Simulation summary

NaLiNb2O6 in R3, -1.6% uniaxial strain along [0001] | PBEsol | mean atomic volume: 11.3 Å^3/atom
Sn8S3Se5 in C2/m | PET-MAD-S 1.6 (machine-learned potential) | mean atomic volume: 26.4 Å^3/atom
CdMnSe2 in I-42d | SevenNet-0 (machine-learned potential) | mean atomic volume: 27.8 Å^3/atom
Cu2BiGaO4 in P-3m1 | LDA | mean atomic volume: 13.4 Å^3/atom
FeCo4Ni in P3m1, +1% biaxial strain in the (0001) plane | optB88-vdW | mean atomic volume: 11.0 Å^3/atom
Mg2BiSb3O12 in Cmm2 | MACE-MPA-0 (machine-learned potential) | mean atomic volume: 12.0 Å^3/atom
Au2SnS3 in Imm2 | PBEsol | mean atomic volume: 23.1 Å^3/atom
Ca3TiCAs2 in P-6m2 | PBE (remark: not the ground state) | mean atomic volume: 23.2 Å^3/atom
Al2NP in P3m1, -4.5% biaxial strain in the (0001) plane | optB88-vdW | mean atomic volume: 14.2 Å^3/atom
TiSn2S3Se3 in P3m1, -2.4% biaxial strain in the (0001) plane | vdW-DF | mean atomic volume: 25.3 Å^3/atom
SnGeO4 in Cmmm, +3% biaxial strain in the (010) plane | PBE | mean atomic volume: 11.8 Å^3/atom
SiWO5 in Amm2 | MACE-MPA-0 (machine-learned potential) | mean atomic volume: 12.0 Å^3/atom
HgF2 in P42/mnm | PBE+D3(BJ) | mean atomic volume: 17.5 Å^3/atom [experiment: HgF2 (Fm-3m): volume 14.17 Å³/atom (diffraction)]
Mo2CuCo in P3m1 | MACE-MPA-0 (machine-learned potential) | mean atomic volume: 14.0 Å^3/atom
KBiHf2O6 in Amm2 | PET-OMAD-S (machine-learned potential) | mean atomic volume: 14.0 Å^3/atom
BaPbSn2O6 in Amm2, +3% biaxial strain in the (001) plane | optB88-vdW | mean atomic volume: 15.3 Å^3/atom